{"formula": "ZnMgO2", "sg": "Cm, #8", "xc": "DFT (PBE)", "crystal density [g cm⁻³]": 5.101, "average distance from each atom to its closest neighbor [Å]": 2.134, "a-axis length [Å]": 13.21, "lattice parameter b [Å]": 3.042, "c [Å]": 6.075, "lattice parameter β (conventional cell) [degrees]": 103.3}
{"formula": "GaSb", "sg": "Pm-3m, #221", "xc": "r2SCAN meta-GGA", "theoretical bandgap energy [eV]": 0.0, "lab value": "GaSb (zinc blende, F-43m): band gap = 0.81 eV (0 K, temperature-dependent photoluminescence)"}
{"formula": "Nb2O5", "sg": "I4/mmm, #139", "xc": "LDA+U", "theoretical lowest direct band-gap energy E_dir [eV]": 0.743, "lab value": "Nb2O5 (orthorhombic, Pbam): band gap = 3.5 eV"}
{"formula": "α-W", "xc": "RPBE", "electronic density of states near the Fermi level (within about 0.2 eV) [states/eV per atom]": 0.447, "average v_F [10⁵ m/s]": 7.836, "Hill shear modulus [GPa]": 145.9, "Young's modulus (Voigt–Reuss–Hill average) [GPa]": 375.8, "elastic stiffness c11 [GPa]": 496.7, "elastic stiffness c12 [GPa]": 193.9, "lab value": "shear modulus = 157 GPa (polycrystal, 298 K), Young's modulus = 407 GPa (wire), C11 = 523.27 GPa (bcc, single crystal, 300 K, adiabatic), C12 = 205.8 GPa (single crystal, 293 K, ultrasonic)"}
{"formula": "Mo4S4SeTe3", "sg": "Pm, #6", "case": "biaxially strained by +1% in the (001) plane", "xc": "r²SCAN+D3(BJ)", "a-axis length [Å]": 5.752, "lattice parameter b [Å]": 3.348, "c [Å]": 13.58, "crystal density [g cm⁻³]": 6.186, "average distance from each atom to its closest neighbor [Å]": 2.491, "smallest first-neighbour distance of selenium [Å]": 2.546}
{"formula": "WTaAs2Cl2", "sg": "P-6m2, #187", "case": "pressure: 6 GPa", "xc": "r²SCAN+D3(BJ)", "volume per atom [Å3/atom]": 17}
{"formula": "Cd4SSeTe2", "sg": "P3m1, #156", "case": "uniaxial strain ∥ [0001]: +1%", "xc": "DFT (PBEsol)", "strain energy E_s [meV/atom]": 0.466, "σ_uniaxial (tensile > 0) [GPa]": 0.543}
{"formula": "beta-SnF2", "sg": "P2_12_12_1, #19", "xc": "MACE-MPA-0 (machine-learned potential)", "remark": "doubtful: it relaxed to a cell whose proportions differ from the given one's by over 8%", "volume per atom [Å3/atom]": 20, "lab value": "volume = 18.11 Å³/atom (diffraction)"}
{"formula": "Al3InO6", "sg": "R3, #146", "case": "biaxially strained by +1.6% in the (0001) plane", "xc": "DFT (PBE)", "remark": "doubtful", "m_h* (harmonic average over directions) [m_0]": 2.872}
{"formula": "NbTaNa2O6", "sg": "R3, #146", "xc": "MACE-MPA-0 (machine-learned potential)", "volume per atom [Å3/atom]": 12}
{"formula": "Ge5SiN8", "sg": "R-3m, #166", "case": "biaxially strained by +2% in the (0001) plane", "xc": "HSE06@PBE", "theoretical lowest direct band-gap energy E_dir [eV]": 3.154}
{"formula": "cubic double perovskite ReCrSr2O6", "xc": "PBE+U", "largest single-site spin moment (m_max) [μB]": 2.730}
{"formula": "LiBr", "sg": "P6_3mc, #186", "case": "in the LiCl lattice", "xc": "PET-MAD-S 1.6 (machine-learned potential)", "remark": "without LO-TO splitting", "maximum zone-center phonon frequency (no LO-TO splitting) [cm⁻¹]": 430, "lab value": "LiBr (Fm-3m): highest zone-centre phonon = 170 cm⁻¹ (film, far-infrared transmission)"}
{"formula": "CuPt-ordered Ga2PAs", "xc": "GFN1-xTB (tight binding)", "volume per atom [Å3/atom]": 23}
{"formula": "Sn5Si7", "sg": "P3m1, #156", "xc": "SevenNet-l3i5 (machine-learned potential)", "volume per atom [Å3/atom]": 26}
{"formula": "Pb2SiC", "sg": "Cm, #8", "xc": "DFT (PBEsol)", "electronic density of states near the Fermi level (within about 0.2 eV) [states/eV per atom]": 0.352}